Simulation summary

SevenNet-0 (machine-learned potential) run on MgSiO₃ post-perovskite finished: V/N = 8.4 Å³ per atom [observed: MgSiO3 (Pbca): volume 10.43 Å³/atom (diffraction)]
SevenNet-0 (machine-learned potential) run on Ti₂MoGa₂ in P4/mbm, #127 finished: V/N = 16.0 Å³ per atom
rVV10 run on PtTaNbS₄Se₂ in Cm, #8 finished: V/N = 20.9 Å³ per atom
PBEsol run on HfCrAl₄ in Pmma, #51 finished: V/N = 16.3 Å³ per atom
MACE-MPA-0 (machine-learned potential) run on rocksalt LaAs in Fm3̄m, #225 finished: V/N = 29.8 Å³ per atom [observed: volume 29.09 Å³/atom (diffraction)]
r²SCAN+SOC run on LaZrPd₂Sb₂ in P3̄m1, #164 finished: V/N = 22.7 Å³ per atom
PBEsol run on LaMn₂GeSi in I4mm, #107 finished: V/N = 16.9 Å³ per atom
PET-OMat-S (machine-learned potential) run on MgS in P4₂/mnm, #136 finished: V/N = 24.1 Å³ per atom [observed: MgS (Fm-3m): volume 17.61 Å³/atom (diffraction)]
PET-OMat-S (machine-learned potential) run on Co₂ZnAl₃ in P4/mmm, #123 finished: V/N = 12.9 Å³ per atom
r2SCAN run on K₂HF in R3̄m, #166 finished: V/N = 20.4 Å³ per atom
r²SCAN+rVV10 run on Ti₃Cu in P4/mmm, #123 finished: V/N = 15.5 Å³ per atom [observed: volume 15.53 Å³/atom (diffraction)]
HSEsol run on Pd₄Cu₃Sn₂ in C2/m, #12 finished: V/N = 14.6 Å³ per atom
HISS run on LaYPo₂ in P4/mmm, #123 finished: V/N = 34.0 Å³ per atom
r2SCAN run on RuPdGa2 in Cmmm finished: V/N = 14.0 Å³ per atom
PBEsol run on BaAgSn₆ in P4/mmm, #123 finished: V/N = 29.5 Å³ per atom
PBEsol run on Ag₂SnTe₃ in Cmc2₁, #36 finished: V/N = 32.4 Å³ per atom
r2SCAN run on Hf2TiNi2 in Immm finished: V/N = 16.4 Å³ per atom
MACE-MPA-0 (machine-learned potential) run on Sn2ZrTiO6 in I4mm (remark: doubtful: it relaxed to a cell whose proportions differ from the given one's by over 8%) finished: V/N = 15.2 Å³ per atom
SevenNet-0 (machine-learned potential) run on CsRbCd₂OSe₂ in P1̄, #2 finished: V/N = 30.3 Å³ per atom
vdW-DF3-opt2 run on MoOI₄ in I4/m, #87 finished: V/N = 30.1 Å³ per atom
PBEsol run on NiCu₆Zn in P4/mmm, #123 finished: V/N = 11.4 Å³ per atom
PBEsol run on CuFeSb in P4/nmm, #129 finished: V/N = 15.3 Å³ per atom
PBEsol run on Ni₂In₃Sn in Pn3̄m, #224 finished: V/N = 19.2 Å³ per atom
PET-OMat-S (machine-learned potential) run on In5P4As in I-4 finished: V/N = 27.1 Å³ per atom